Computed values

crystal  symmetry  system  theory  average volume per atom [Å³ per atom]  lab value
NiPd3Ag  C2/c  -  EAM (force field)  14.6  -
CdPbSe4Sn2  Pmmm, no. 47  -  DFT (PBEsol)  25.8  -
bcc niobium metal  -  +2% (001) biaxial strain  r2SCAN meta-GGA  18.3  unstrained Nb (Im-3m): volume 18.07 Å³/atom (diffraction)
RuSn2  I4/mcm, no. 140  +1% (110) biaxial strain  HSE06 hybrid DFT  19.5  unstrained RuSn2 (I4/mcm): volume 19.37 Å³/atom (diffraction)